Compound; Space group; Case; Theory; Remark; Result; lab value
Al5As3Sb2; #5; -; PBE+D3; doubtful; electron effective mass m* 0.33 m_e; -
K2ZnSiSe4; I-4; -; PET-MAD-S 1.6 (machine-learned potential); -; "VRH shear modulus G 11.77 GPa; modulus of elasticity (Hill average) 31.03 GPa; elastic tensor component C11 64.13 GPa; elastic tensor component C12 22.62 GPa; elastic tensor component C13 19.86 GPa; elastic tensor component C33 27.33 GPa"; -
RuCoCu4Al6; P2/m; at 6 GPa; DFT (PBEsol); -; "unit-cell parameter a 4.824 Å; b 4.649 Å; lattice parameter c 6.953 Å; density 6.137 g/cm^3; average nearest-neighbour interatomic distance 2.451 Å; smallest first-neighbour distance of aluminum 2.337 Å"; -
Cs2MnW3O12; R-3m; -; PBE+U; -; volume 15 Å^3/atom; -
Ti5CN4; #12; -3% biaxial strain in the (001) plane; DFT (PBEsol); -; "DOS within ~0.2 eV of EF 0.342 states/eV per atom; E_strain 37.74 meV per atom; half-trace of the in-plane stress tensor (compression negative) -22.28 GPa"; -
Ga6AlP3As4; #160; -; RPBE; -; theoretical energy gap 1.2 eV; -
PbSi3C2Ge2; #156; -; rev-vdW-DF2; -; volume 17 Å^3/atom; -
delta-MoN; #186; -1% uniaxial strain along [0001]; PET-OMAD-S (machine-learned potential); -; volume 10 Å^3/atom; unstrained MoN (P63mc): volume = 10.01 Å³/atom (diffraction)
InGaPSb; #25; -; vdW-DF-cx; -; volume 28 Å^3/atom; -
Al2AsN; #216; -; DFT (PBEsol); -; "density 3.639 g/cm^3; average nearest-neighbour interatomic distance 2.085 Å; unit-cell parameter a 10.14 Å; average N-site bond length (4 nearest neighbors) 2.050 Å"; -
PbCaTi2O6; P4/mmm; at 3 GPa; DFT (PBE); -; theoretical energy gap 1.9 eV; -
InAuAl2P4; #25; -; DFT (PBEsol); -; "unit-cell parameter a 3.890 Å; b 7.614 Å; lattice parameter c 5.835 Å; density 4.705 g/cm^3; average nearest-neighbour interatomic distance 2.384 Å; smallest first-neighbour distance of phosphorus 2.355 Å"; -
FePt; #221; on the lattice of FeCo; DFT (PBE); -; "DOS within ~0.2 eV of EF 1.318 states/eV per atom; avg. Fermi velocity vF 3.666 10⁵ m/s; spin polarisation in the vicinity of the Fermi level -43.57 %; highest spin magnetic moment among all atomic sites 2.464 μ_B"; unstrained FePt (CuAuI type, P4/mmm): ordered moment = 2.8 μB (for Fe, 300 K, atomically ordered)
W2Si3C5; #119; -; SCAN; doubtful: the average over energy may be far from the value at the Fermi level itself, and can even change the other way; DOS within ~0.2 eV of EF 0.307 states/eV per atom; -
Y2InGaO6; #187; -; DFT (PBEsol); -; theoretical energy gap 2.3 eV; -
ZrGeO4; #14; -; MACE-MPA-0+D3(BJ) (machine-learned potential); -; enthalpy of formation -2.6 eV per atom; -